Within DFT-LDA, β-gallium(II) selenide (remark: without LO-TO splitting) is found to have a highest phonon wavenumber at q = 0 (without LO–TO splitting) of 313 1/cm. Experimentally, it has a highest zone-centre phonon of 306.4 cm⁻¹ (hexagonal layered (beta), single crystal, Raman scattering).

Within DFT (PBEsol), an atomically thin sheet of germanium monoselenide (GeSe) (biaxially strained in plane by +0.75%) (remark: without LO-TO splitting) is found to have a highest phonon wavenumber at q = 0 (without LO–TO splitting) of 238 1/cm.